Computed values

GGA-PBEsol run on MnMo5 (Cmmm) (remark: not the ground state) finished: lowest optical phonon at the zone centre (negative if imaginary) = 135.2 cm⁻¹
PBEsol+DMFT run on Ti-Fe-Co compound Ti7Fe4Co2 (C2/m) finished: largest lasting moment of a d shell in the paramagnet = 0.465 μB, largest instantaneous moment of a d shell = 1.827 μB, mass enhancement of the quasiparticles = 1.415
GGA-PBEsol run on tungsten hemiboride (I4/mcm), -1.5% uniaxial strain parallel to [001] finished: volume = 12 Å³ per atom; vs observed: unstrained W2B (I4/mcm): volume 12.26 Å³/atom (diffraction)
HSE run on AgCa2CuNiO2S2 (I-4m2) (remark: doubtful: the run may have ended in a false, metastable or unconverged electronic or spin state) finished: magnetic moment = 0.0 μB per atom
GFN1-xTB (tight binding) run on Cu2MgCl4 (copper magnesium chloride) (Aem2), at 1 gigapascals finished: electron effective mass = 0.72 electron masses
MACE-MPA-0 (machine-learned potential) run on Mn7PdN2 (manganese palladium nitride) (P4/mmm) (remark: not the ground state) finished: lowest optical phonon at the zone centre (negative if imaginary) = 87.36 cm⁻¹
evGW@r2SCAN run on disilver trioxide (Fdd2) finished: computed band gap = 1.6 eV
GGA-PBEsol run on lithium hexafluorostannate (P-31m) finished: computed smallest direct gap = 5.183 eV
HSE06+D3 run on Cl2H5N (Imm2) finished: lattice constant a = 5.467 Å, lattice constant b = 5.944 Å, lattice constant c = 6.858 Å, density = 1.340 g/cm³, mean distance to the nearest neighbour = 1.218 Å, shortest distance from N to its first shell of neighbours = 1.027 Å
r²SCAN run on Nb-V-Mo compound Nb4V2Mo3 (P-3m1), (0001) in-plane biaxial strain of +1% finished: strain normal to the (0001) plane = -1.126 %
r²SCAN run on CoO2Pt delafossite, -2% uniaxial strain parallel to [1-100] finished: density of states within about 0.2 eV of the Fermi level = 0.121 states/eV per atom, energy relative to the unstrained cell = 3.812 meV/atom, uniaxial stress, positive in tension = -6.132 GPa
GGA-PBEsol run on Hf2ZrNbO8 (hafnium zirconium niobium oxide) (P-42m) finished: formation energy = -3.3 eV per atom
GGA-PBEsol run on Zn4CoIr7 (C2) finished: mean distance from the Zn site to its 12 nearest neighbours = 2.677 Å
CHGNet 0.3.0+D3(BJ) (machine-learned potential) run on Cd2SeTe (P-4m2), +1% uniaxial strain parallel to [100] finished: lowest optical phonon at the zone centre (negative if imaginary) = 18.67 cm⁻¹
GGA-PBEsol run on Nb3Si5C8 (P3m1), at 9 GPa finished: volume = 11 Å³ per atom
PET-OMat-S (machine-learned potential) run on Ta3WS6 (tantalum tungsten sulfide) (R3) finished: elastic constant C44 = 100.7 GPa, Poisson's ratio (Hill average) = 0.353, longitudinal speed of sound in a polycrystal = 4.649 km/s, transverse speed of sound in a polycrystal = 2.217 km/s, elastic Debye temperature = 284.1 K